First-principles data

We ran DFT-PBE on NiCu in P-6m2 and found that its volume is 11.3 Å^3/atom.
We ran MACE-MPA-0 (machine-learned potential) on BaCd3S4 in Pm-3m and found that its volume is 24.5 Å^3/atom.
We ran PET-OMat-S (machine-learned potential) on CrTiN2 in P-3m1 and found that its volume is 9.2 Å^3/atom.
When TlLaMg in P-62m (+1.6% uniaxial strain parallel to [11-20]) is calculated with DFT-PBEsol, the volume is 27.9 Å^3/atom. Measurements on unstrained TlLaMg (P-62m) find a volume of 28.07 Å³/atom (diffraction).
We ran DFT-PBE on HgCdTe2 in R-3m and found that its volume is 29.0 Å^3/atom.
We ran DFT-PBEsol on cubic ZrBaO3 in Pm-3m (+1.5% biaxial strain parallel to (001)) and found that its volume is 15.0 Å^3/atom. In experiments on unstrained ZrBaO3 (Pm-3m), the volume is 14.73 Å³/atom (diffraction).
When Zn2CdMgO4 in Pm is calculated with DFT-PBE, the volume is 13.4 Å^3/atom.
We ran MACE-MPA-0 (machine-learned potential) on GdH3O3 in P63/m (+0.5% biaxial strain parallel to (0001)) and found that its volume is 9.3 Å^3/atom. In the lab, unstrained GdH3O3 (P63/m) shows a volume of 9.00 Å³/atom (diffraction).
We ran DFT-PBEsol on Al4O5 in Cmcm (at a pressure of 5 GPa) and found that its volume is 9.9 Å^3/atom.
We ran r²SCAN+D3(BJ) on Re4S4SeTe3 in Pm and found that its volume is 20.9 Å^3/atom.
When Ag3Sb in Pmmn is calculated with CHGNet 0.3.0 (machine-learned potential), the volume is 19.9 Å^3/atom. Experimentally, it has a volume of 19.03 Å³/atom (diffraction).
When Co2Pd3Si10 in I4/mmm is calculated with MACE-MPA-0 (machine-learned potential), the volume is 14.9 Å^3/atom.
When Al2CuRh in P4/mmm is calculated with DFT-r2SCAN, the volume is 13.1 Å^3/atom.
When BiPrSe2Cl2 in P4mm is calculated with SevenNet-0+D3(BJ) (machine-learned potential), the volume is 25.0 Å^3/atom.
We ran DFT-PBE on antifluorite Li2Te in Fm-3m (+2.25% uniaxial strain parallel to [001]) and found that its volume is 23.3 Å^3/atom. Experiment gives unstrained Li2Te (Fm-3m) a volume of 22.93 Å³/atom (diffraction).
When Pt2Pd3Ge2Sn3 in P3m1 is calculated with MACE-MPA-0 (machine-learned potential), the volume is 20.8 Å^3/atom.
When NiIrSi4 in R-3m is calculated with DFT-PBEsol, the volume is 14.2 Å^3/atom.
We ran SevenNet-0 (machine-learned potential) on PdCuSn2 in P-3m1 and found that its volume is 20.0 Å^3/atom.
We ran rigid-ion Morse (force field) on BaSrTi2O6 in R3m (remark: doubtful) and found that its volume is 12.5 Å^3/atom.
We ran DFT-PBEsol on Si3As4 in P63/m and found that its volume is 24.5 Å^3/atom.
We ran DFT-PBE on Co7P5As2 in Cmc21 and found that its volume is 12.5 Å^3/atom.
We ran DFT-PBEsol on Nb2HfN3 in I4/mmm (-2% uniaxial strain parallel to [001]) and found that its volume is 10.7 Å^3/atom.
When NbTa5N6 in R3 is calculated with DFT-PBE, the volume is 13.2 Å^3/atom.
When IrLaSi3 in I4mm is calculated with PW91, the volume is 18.3 Å^3/atom. As measured, IrLaSi3 (I4mm) has a volume of 18.04 Å³/atom (diffraction).
We ran DFT-PBEsol on Co2Hf in Fd-3m (-1% biaxial strain parallel to (001)) and found that its volume is 12.9 Å^3/atom. Experiment gives unstrained Co2Hf (Fd-3m) a volume of 13.68 Å³/atom (diffraction).
When AgBr in Cmcm is calculated with DFT-r2SCAN, the volume is 23.2 Å^3/atom. When AgBr (Fm-3m) is measured, the volume is 24.07 Å³/atom (diffraction).
When beta-pyrochlore W2CsO6 (+2% biaxial strain parallel to (001)) is calculated with DFT-PBE, the volume is 16.2 Å^3/atom.
When Zn4GeSiO8 in I-4 is calculated with DFT-PBE, the volume is 12.2 Å^3/atom.
When Cr2CaO4 in Fd-3m (AFM, alternating (001) planes) is calculated with DFT-PBEsol, the volume is 10.9 Å^3/atom. Experimentally, Cr2CaO4 (Pmmn) has a volume of 11.79 Å³/atom (diffraction).
We ran rigid-ion Morse (force field) on Cr2MgO4 in Cmc21 (+0.5% uniaxial strain parallel to [001]) and found that its volume is 9.6 Å^3/atom. Experimentally, unstrained Cr2MgO4 (Fd-3m) has a volume of 10.33 Å³/atom (diffraction).
When Nd2CoO4 in Fmmm is calculated with DFT-PBEsol (remark: not the ground state), the volume is 12.1 Å^3/atom.
When TiW in Cmmm is calculated with PW91, the volume is 16.1 Å^3/atom.